When MoF5 [C2/c] is calculated with r2SCAN+U+rVV10, the mean atomic volume is 13 Å³/atom. In experiments on MoF5 (C2/m), the volume is 14.65 Å³/atom (diffraction). When Nb5Ga13 [Cmmm] is calculated with r2SCAN, the mean atomic volume is 16 Å³/atom. Measurements on it find a volume of 15.99 Å³/atom (diffraction).